First-principles data

[DFT-r2SCAN] YGaIn2N4 (Pm, no. 6), +2% strain applied along the [001] axis: lattice parameter along the a axis = 5.468 angstrom, b-axis lattice constant = 3.499 angstrom, c lattice constant = 6.322 angstrom, density = 6.101 g cm⁻³, avg. NN distance rNN = 2.077 angstrom, shortest In–neighbor distance in the first coordination shell = 2.157 angstrom
[PBE+D3(BJ)] ice VIII (H2O): lattice parameter along the a axis = 4.700 angstrom, c lattice constant = 6.766 angstrom, density = 1.601 g cm⁻³, avg. NN distance rNN = 0.991 angstrom, shortest H–neighbor distance in the first coordination shell = 0.991 angstrom, longest H–X distance (X = first-shell neighbor) = 0.991 angstrom; vs lab value: a = 4.678, c = 6.803 Å (diffraction), density = 1.5 g/cm³ (ice VIII, 110 K)
[EAM (force field)] Cu3Au2Co (P2/m, no. 10), biaxially strained by +1% in the (001) plane: average volume per atom = 13.7 Å^3/atom
[MACE-MPA-0 (machine-learned potential)] InSi2TaO8 (I-4m2, no. 119): C44 = 64.25 GPa, Hill-averaged Poisson ratio = 0.333, longitudinal wave velocity of the polycrystalline aggregate = 7.268 km s⁻¹, transverse elastic wave velocity in the polycrystal = 3.637 km s⁻¹, elastic-constant Debye temperature TD = 546.5 K
[GFN1-xTB (tight binding)] TiSi4C5 (R3m, no. 160): conduction-band effective mass = 2.22 m₀
[PBE+D3(BJ)] CuAsBr4 (C2/m, no. 12), P = 0.5 GPa: calculated Eg = 0.24 eV
[DFT (LDA)] ordered Ga0.5Al0.5P (Pmn21, no. 31): formation energy from the elements = -0.53 eV/atom
[PET-OMat-S (machine-learned potential)] ordered In0.25Ga0.75N (P3m1, no. 156), -2% strain applied along the [0001] axis: energy difference ΔE with respect to the unstrained lattice = 4.516 meV atom⁻¹, uniaxial stress (+ tensile, − compressive) = -5.628 GPa
[PET-OMAD-S (machine-learned potential)] BiAg2 (P6/mmm, no. 191): incompressibility = 81 GPa
[GFN1-xTB (tight binding)] ordered Ge0.125Si0.875 (Cm, no. 8), P = 0.5 GPa (remark: without LO-TO splitting): top zone-centre optical mode = 447 cm-1
[DFT-PBE] Sn2ZnHgO6 (R3, no. 146), +2.4% biaxial strain in (0001), no Poisson relaxation (remark: doubtful): orientationally averaged effective hole mass (harmonic average) = 3.545 m₀, energy difference ΔE with respect to the unstrained lattice = 14.68 meV atom⁻¹
[DFT-PBE] wurtzite BN, +3% strain applied along the [0001] axis: orientationally averaged effective hole mass (harmonic average) = 0.688 m₀, energy difference ΔE with respect to the unstrained lattice = 15.55 meV atom⁻¹, uniaxial stress (+ tensile, − compressive) = 26.67 GPa
[DFT-PBEsol] Al2InSb3 (P3m1, no. 156): lowest optical-branch frequency at the BZ center (negative for an imaginary mode) = 35.26 cm-1
[DFT-PBE] sudburyite (PdSb), P = 2 GPa: DOS within ~0.2 eV of EF = 0.462 states/eV per atom, average Fermi velocity = 7.914 10⁵ m/s
[EAM (force field)] PdAu (R-3m), -1.5% biaxial strain in the (10-10) plane: energy difference ΔE with respect to the unstrained lattice = 4.130 meV atom⁻¹, avg. in-plane stress (+ = tension) = -2.821 GPa
[DFT-r2SCAN] Si3CSn2 (P3m1, no. 156), biaxially strained by +1.5% in the (0001) plane: lattice parameter along the a axis = 3.937 angstrom, c lattice constant = 9.590 angstrom, density = 4.305 g cm⁻³, avg. NN distance rNN = 2.225 angstrom, shortest C–neighbor distance in the first coordination shell = 1.899 angstrom, longest C–X distance (X = first-shell neighbor) = 1.899 angstrom
[DFT-PBE] tetragonal RuNb, P = 3 GPa: lowest optical-branch frequency at the BZ center (negative for an imaginary mode) = 134.1 cm-1
[DFT-PBE] ZnBe3S2Se2 (R3m, no. 160): orientationally averaged effective hole mass (harmonic average) = 0.440 m₀
[PBE+D3(BJ)] beta-In2Se3 (R-3m, no. 166): density = 6.215 g cm⁻³, avg. NN distance rNN = 2.720 angstrom, lattice parameter along the a axis = 3.977 angstrom, c lattice constant = 27.30 angstrom, average nearest-neighbor distance at the 6-coordinate In site = 2.805 angstrom; vs lab value: a = 4.025, c = 28.762 Å (α (rhombohedral, R)); In2Se3 (P63/mmc): density = 5.67 g/cm³
[PBE+U] MnCrV2O6 (P21/m, no. 11): max. atomic spin moment ms = 4.590 μB
[DFT-PBEsol] MnNi (P4/mmm, no. 123), uniaxially strained by +1.5% along [001], zero transverse strain: avg. NN distance rNN = 2.478 angstrom, shortest Ni–neighbor distance in the first coordination shell = 2.478 angstrom, longest Ni–X distance (X = first-shell neighbor) = 2.522 angstrom
[DFT-r2SCAN] ordered SnS0.5Te0.5 (P4/nmm, no. 129), P = 3 GPa (remark: doubtful): DOS within ~0.2 eV of EF = 0.063 states/eV per atom
[rVV10] Ir2RuSc3P3 (Amm2, no. 38), biaxially strained by +1% in the (010) plane: DOS within ~0.2 eV of EF = 0.510 states/eV per atom
[PET-MAD-S 1.6 (machine-learned potential)] B2CS (R3m, no. 160), biaxially strained by +1.2% in the (11-20) plane: average volume per atom = 9.3 Å^3/atom